First-principles data

[HSE06@PBE] Cd₂SeTe [P-4m2]: calculated Eg^dir = 1.215 eV
[PW91] WTiMoS₆, nanosheet, -0.5% uniaxial strain in its plane, at right angles to a shortest lattice vector: calculated Eg^dir = 0.337 eV
[r²SCAN0] Li₂PdS₂ [Immm]: calculated Eg^dir = 3.430 eV
[HSE06@PBE] ZnCdGa₄O₈ [F-43m], at 7.5 GPa: calculated Eg^dir = 3.866 eV
[PBE0] hexagonal diamond silicon [P6₃/mmc], +0.5% uniaxial strain along [1-100]: calculated Eg^dir = 2.425 eV [measured: unstrained Si (Fd-3m): smallest direct gap 3.5 eV (298 K, at zone centre)]
[HSE06@PBE] Ca₃SiSe [Imma], -1% biaxial strain in the (001) plane: calculated Eg^dir = 0.971 eV
[PBE0@PBE] gallium selenide, nanosheet, +0.75% biaxial strain in its plane: calculated Eg^dir = 3.398 eV
[HSE03] PbZnO₂ [P4mm]: calculated Eg^dir = 3.005 eV
[HSE06@PBE] SnSiO₄ [P2₁/c], +1% uniaxial strain along [100]: calculated Eg^dir = 3.928 eV
[r²SCAN0] Na6SiWO8 [P2], +0.5% biaxial strain in the (100) plane: calculated Eg^dir = 5.572 eV
[PBE+SOC] Cs₄InVP₄ [I222]: calculated Eg^dir = 0.201 eV
[PBE] lutetium fluoride [P-3m1], -3.6% uniaxial strain along [0001] (remark: doubtful): calculated Eg^dir = 7.728 eV
[LDA] fluorite-type tin dioxide (remark: doubtful: the gap is so narrow that the bands may be crossed or inverted): calculated Eg^dir = 1.477 eV [measured: SnO2 (tetragonal, P42/mnm): band gap 3.6 eV]
[HSE06+D3(BJ)-ATM] NaCa₂LaTi₄O₁₂ [P-42m]: calculated Eg^dir = 3.337 eV
[AM05+SOC] zinc-blende GaN [F-43m]: calculated Eg^dir = 1.824 eV [measured: band gap 3.23 eV (zincblende, 298 K)]
[HSE06@PBE] LaYGa2O6 [P4/mmm]: calculated Eg^dir = 5.264 eV
[PBE0@PBE] Mg₂In₂O₅ [P6₃/mmc]: calculated Eg^dir = 3.872 eV
[HSE06] Cd₃Hg₂ZnTe₆ [P3m1]: calculated Eg^dir = 0.818 eV
[PBE] YScN₂ [C2/m] (remark: doubtful: the gap is so narrow that the bands may be crossed or inverted): calculated Eg^dir = 0.674 eV
[PBE+rVV10L] lithium bismuthate [R-3c]: calculated Eg^dir = 0.615 eV [measured: LiBiO3 (Pccn): optical gap 1.63 eV (diffuse reflectance)]
[HSE06@PBE] β-Si3N4 [P63/m], started as P63/m: calculated Eg^dir = 6.034 eV [measured: Si3N4 (Fd-3m): band gap 4.85 eV (powder, soft X-ray emission and absorption)]
[HSE06@PBE] Li₉P₂N [R-3m]: calculated Eg^dir = 2.225 eV
[PBE] edgarbaileyite (Hg₆Si₂O₇), +0.5% uniaxial strain along [010]: calculated Eg^dir = 1.799 eV
[HSE06@PBE] Na₂CaOF₂ [P4/mmm], -0.5% biaxial strain in the (001) plane: calculated Eg^dir = 3.811 eV
[LAK] GaAl₇P₈ [Pm], +2% uniaxial strain along [010]: calculated Eg^dir = 2.270 eV
[PBE0] Ba₂SrCaTi₄O₁₂ [I4/mmm], +2% biaxial strain in the (110) plane, other dimensions held: calculated Eg^dir = 4.028 eV
[LDA] YOI [P4/nmm]: calculated Eg^dir = 3.455 eV
[vdW-DF-C09] Ge₂SbScSe₅ [P3m1]: calculated Eg^dir = 0.705 eV
[PBE+D3(BJ)] Mg₆O₅S [P2/m]: calculated Eg^dir = 2.074 eV
[PBE] ferroelectric orthorhombic hafnium oxide, +2% biaxial strain in the (001) plane, other dimensions held: calculated Eg^dir = 4.644 eV [measured: unstrained HfO2 (phase not stated): smallest direct gap 5.9 eV]
[HSE06@PBE] Zr₃Se₂S₄ [P-1], +1% biaxial strain in the (001) plane, other dimensions held: calculated Eg^dir = 2.205 eV
[B3LYP] Ca₂HfZrS₆ [R3], at 8 GPa: calculated Eg^dir = 2.741 eV